Calculated properties

formula  symmetry  case  theory  remark  enthalpy of formation [eV atom⁻¹]  measured
HfTiSi4  Amm2  -  AM05  doubtful: it includes the strain energy of another functional's geometry  -0.70  -
BaMn2P2  I4/mmm  -  DFT-PBEsol  -  -0.82  -
Ti2SiGeO8  Immm  -  WC  -  -2.69  -
tetragonal SrTiO3  -  -  DFT-PBE  doubtful: it includes the strain energy of another functional's geometry  -3.13  SrTiO3 (Pm-3m): formation enthalpy = -400.9 kcal/mol (298 K)
PdNb2S6  C2/m  freestanding sheet, 1 layer  DFT (LDA)  doubtful: it includes the strain energy of another functional's geometry  -0.91  -
SnZnSe2  R3m  -  PBE+D3(BJ)  -  -0.40  -
Ti2ZrTaGe4Si4  C222  -  PET-OMAD-S (machine-learned potential)  -  -0.55  -
Na2S3  Cmc21  -  vdW-DF-cx  -  -0.80  Na2S3 (phase not stated): formation enthalpy = -103.4 kcal/mol, or -0.8968 eV/atom (298 K)
Ni4SiGeO8  F-43m  -  DFT (LDA)  doubtful  -1.53  -
SiSn  P-6m2  -  DFT-PBEsol  doubtful: it includes the strain energy of another functional's geometry  0.13  -
Cs4SnS4  P-43m  -  PBE+D3(BJ)  doubtful: it includes the strain energy of another functional's geometry  -1.10  -
B12Ge2C  Cm  -  MACE-MPA-0 (machine-learned potential)  -  0.14  -
SnC  P63mc  -  DFT (r2SCAN)  doubtful: it includes the strain energy of another functional's geometry  0.69  -
1T-VTe2  P-3m1  freestanding sheet, 1 layer  DFT (LDA)  doubtful: it includes the strain energy of another functional's geometry  -0.24  -
SnGeSi4O12  C2  -  WC  doubtful: it includes the strain energy of another functional's geometry  -2.36  -
Cd2SeTe  Pmn21  -  DFT-PBEsol  -  -0.45  -
RuIr3O8  Cmmm  -  DFT-PBE  -  -0.85  -
In5GaTe6  -  freestanding sheet  LAK  doubtful: it includes the strain energy of another functional's geometry  -0.45  -
Y5Ru2  C2/c  -  DFT-PBEsol  -  -0.30  formation enthalpy = -191 kJ/mol (give or take 0.032, by direct-synthesis calorimetry)
Ga3Al2As2Sb3  R3m  -  PET-MAD-S 1.6 (machine-learned potential)  -  -0.35  -
NbAsO5  P4/nmm  -  DFT-PBEsol  doubtful: it includes the strain energy of another functional's geometry  -1.92  -
HfZr2TiTe8  P2/m  -  optB88-vdW  -  -0.87  -
RbAuI3  C2/m  -  rVV10  doubtful: it includes the strain energy of another functional's geometry  -0.96  -
half-Heusler YPtSb  -  -  DFT-PBE  doubtful: it includes the strain energy of another functional's geometry  -1.21  -
PbSiS3  R3c  -  PET-MAD-S 1.6 (machine-learned potential)  -  -0.60  -
YSc2AlGa2N6  Pmm2  -  PET-OMAD-S (machine-learned potential)  -  -1.17  -
Sr3ZrHf2O9  Cmmm  -  MACE-MPA-0 (machine-learned potential)  -  -3.46  -
ZnCuF4  I4/mcm  -  SevenNet-0 (machine-learned potential)  -  -1.80  -
AgPd3Zn4  R-3m  -  DFT-PBE  doubtful: it includes the strain energy of another functional's geometry  -0.31  -
ScVTa2O8  Imm2  -  SCAN  doubtful: it includes the strain energy of another functional's geometry  -3.20  -
CuPt-ordered InGaP2  R3m  -  DFT (LDA)  -  -0.18  -
LaYH6O6  P-6  -  DFT (LDA)  -  -2.23  -